Benchmark for KNa2LiFe2Ti2Si8O24 (Cc)

Volume. Calculations give 11.61 Å³/atom with r2SCAN+U. In the lab it is 11.53 Å³/atom (293 K, diffraction) and 11.47 Å³/atom (110 K, diffraction).